Simulation summary

vdW-DF3-opt2 run on RbAuH2I4 in I222, no. 23 finished: lowest optical phonon at the zone centre (negative if imaginary) = -26.48 cm⁻¹
HSE run on HgCN2 in P21/c, -1.2% uniaxial strain along [001] finished: calculated band gap = 3.19 eV
vdW-DF-cx run on VTe2 in P-6m2, no. 187 finished: largest spin moment on one atom = 0.947 μB
GGA-PBEsol run on BaSr2Sb2 in P-3m1 (remark: doubtful: it relaxed to a cell whose proportions differ from the given one's by over 8%) finished: mean electronic relative permittivity = 9.998, long-wavelength refractive index (mean over directions) = 3.162
LDA run on KLaTe2 in R-3m, no. 166 finished: volume = 36.0 Å³/atom; vs observed: volume = 38.36 Å³/atom (diffraction)
HSE run on Ni3In2Bi in P-6m2, no. 187 finished: volume = 17.7 Å³/atom
SevenNet-l3i5 (machine-learned potential) run on NiIn2 in Fm-3m, no. 225, keeping the PdIn2 lattice (remark: without LO-TO splitting) finished: highest zone-center phonon frequency = 92 cm-1
PBE0 run on SrAgSCl in P4/nmm, no. 129 finished: calculated band gap = 2.90 eV